| crystal | symmetry | system | theory | remark | result | measured |
|---|---|---|---|---|---|---|
| Al<sub>2</sub>NiCo | - | thin film exposing the (110) face, t ≈ 10 Å, outermost Al atoms replaced with Cu | DFT-PBE | - | net magnetic moment 0.2 μB/atom | - |
| AlBN2 | Cm | (010) surface, 5.4 Å film | DFT-PBEsol | - | calculated band gap 2.2 eV | - |
| BiAu<sub>3</sub> | Pmmn | - | PBE+D4 | doubtful: it includes the strain energy of another functional's geometry | formation energy 0.0 eV/atom | - |
| zinc-blende magnesium oxide(110) surface | - | 8.0 Å slab | HSE06@PBE | - | ionization energy 6.8 eV | MgO (Fm-3m): ionisation energy 6.7 eV (MIES) |
| NiCo<sub>2</sub>Ti<sub>3</sub>Si<sub>3</sub> | Amm2 | - | DFT-PBE | - | density of states within about 0.4 eV of the Fermi level 0.758 states/eV per atom | - |
| HgZn<sub>3</sub>Cd<sub>2</sub>Mg<sub>2</sub>Te<sub>8</sub> | Cm | - | PET-MAD-S 1.6 (machine-learned potential) | - | transverse speed of sound in a polycrystal 1.730 km/s; elastic Debye temperature 181.3 K | - |
| beta-silicon nitride | P6<sub>3</sub>/m | neutral oxygen in an interstitial position, 28-site supercell, μ_Si at the Si-rich limit | DFT (LDA) | doubtful: it includes the strain energy of another functional's geometry | formation energy 1.1 eV | - |
| SnGe(10-10) surface | P6<sub>3</sub>/mmc | 10.1 Å slab | DFT (LDA) | - | surface energy 0.5 J/m2 | - |
| TaN | P-62m | (10-10) surface, 6.0 Å film | PW91 | - | density of states within about 0.2 eV of the Fermi level 0.469 states/eV per atom | - |
| AlY<sub>2</sub>Si<sub>2</sub> | Immm | - | DFT-PBE | - | volume 20 Å³/atom | volume 20.17 Å³/atom (diffraction) |
| HgCdSTe(11-20) surface | P3m1 | 8.7 Å slab | RPBE | - | calculated band gap 1.5 eV | - |
| TiZr<sub>2</sub>HfO<sub>8</sub> | Pm | neutral hydrogen in an interstitial position, cell size N<sub>atoms</sub> = 24 | DFT-PBEsol | - | net spin moment of the cell 1 μB; largest spin moment on one atom 0.260 μB | - |
| In3GaSe4 | P3m1 | Hg substituting for Ga, 1 in 4 | DFT (LDA) | doubtful | net spin moment of the cell 0.000 μB; largest spin moment on one atom 0.000 μB | - |
| SnSi<sub>5</sub>C<sub>6</sub>(10-10) surface | P31m | 14.3 Å slab | DFT-HSE06 | - | ionization energy 6.4 eV | - |
| GaNi<sub>2</sub>As(010) surface | Pmn2<sub>1</sub> | 10.9 Å slab | PET-OMat-S (machine-learned potential) | - | surface energy 1.6 J/m2 | - |
| SnHfSe<sub>3</sub>S | - | two-dimensional structure | DFT-PBEsol | doubtful: it includes the strain energy of another functional's geometry | energy of mixing from HfSnS4 and HfSnSe4 as such sheets -4.841 meV/atom | - |
| PdBeF<sub>6</sub>(11-20) surface | R-3 | 7.2 Å slab | DFT-PBE | - | mean distance to the nearest neighbour 1.726 Å; distance between the film's outermost nuclei 7.150 Å; shortest distance between two atoms 1.569 Å | - |
| In<sub>5</sub>P<sub>3</sub>Bi<sub>2</sub>(100) surface | I-4m2 | 6.6 Å slab | DFT-PBEsol | - | surface energy 0.5 J/m2 | - |
| Ga4Sb3Bi | P-4m2 | S substituting for Sb (site 2 of 2), 1 in 12 | PW91 | doubtful: it includes the strain energy of another functional's geometry | substitution energy -0.1 eV | - |
| PbSbO<sub>2</sub>Br(100) surface | I4mm | 7.9 Å slab | MACE-MPA-0 (machine-learned potential) | - | surface energy 0.3 J/m2 | - |
| chalcopyrite zinc germanium phosphide(110) surface | I-42d | 3.9 Å slab | DFT-PBE | - | mean distance to the nearest neighbour 2.272 Å; distance between the film's outermost nuclei 2.715 Å; shortest distance between two atoms 2.252 Å | - |
| Ru2P | Fm-3m | (111) surface, 12.7 Å film | DFT (LDA) | doubtful: it includes the strain energy of another functional's geometry | surface energy 2.2 J/m2 | - |
| NbLi<sub>5</sub>O<sub>5</sub> | C2/m | zinc incorporated on the lithium sublattice (site 2 of 3), 1 out of 15 | DFT-PBEsol | doubtful | net spin moment of the cell 0.294 μB; largest spin moment on one atom 0.086 μB | - |
| alpha-PbO2-type germanium dioxide(001) surface | - | 7.3 Å slab | PBE0@PBE | - | ionization energy 9.1 eV | - |
| PbGe<sub>2</sub> | P-6m2 | - | PET-OMat-S (machine-learned potential) | - | volume 30 Å³/atom | - |
| NaLiCO<sub>3</sub> (lithium sodium carbonate) | C2/m | - | MACE-MPA-0+D3(BJ) (machine-learned potential) | doubtful: the cell and its end members may not have kept one structure | energy of mixing from Na2CO3 and Li2CO3 in the C2/m structure 58.48 meV/atom | - |
| Cs<sub>3</sub>As<sub>2</sub>I<sub>9</sub> | P-3m1 | - | PET-OMat-S (machine-learned potential) | - | shear modulus (Hill average) 3.46 GPa; Young's modulus (Hill average) 8.73 GPa; elastic constant C11 13.71 GPa; elastic constant C12 4.25 GPa; elastic constant C13 2.71 GPa; elastic constant C33 9.63 GPa | - |
| Zn<sub>2</sub>PI | R3m | - | PBE+D3(BJ) | - | lowest optical phonon at the zone centre (negative if imaginary) 45.55 cm⁻¹ | - |
| t-hafnium oxide(100) surface | - | 7.1 Å slab | HSE06@PBE | - | calculated band gap 5.5 eV | bulk HfO2 (phase not stated): band gap 5.65 eV (300 K) |
| Ti5Nb | Cm | (010) surface, 8.5 Å film | DFT-r2SCAN | - | work function 3.4 eV | - |
| Fe<sub>2</sub>AsI | P4mm | two-dimensional structure, 4L | DFT (LDA) | - | net magnetic moment 1.3 μB/atom | - |
| rhombohedral antimony telluride | R-3m | two-dimensional structure, 2L | PBE+D3(BJ) | - | calculated smallest direct gap 0.430 eV | - |